Calculated properties

r2SCAN+rVV10 run on LiInS2 (space group Pna21) finished: atomic volume = 22.5 A^3/atom [experiment: volume 22.43 Å³/atom (diffraction)]
r2SCAN run on PtVO4 (space group I41md) finished: largest site-resolved magnetic moment = 0.84 μB, J_s = 0.00 T, magnetic energy difference ΔE = E_other − E_FM (lowest-energy other order) = -6 meV per magnetic atom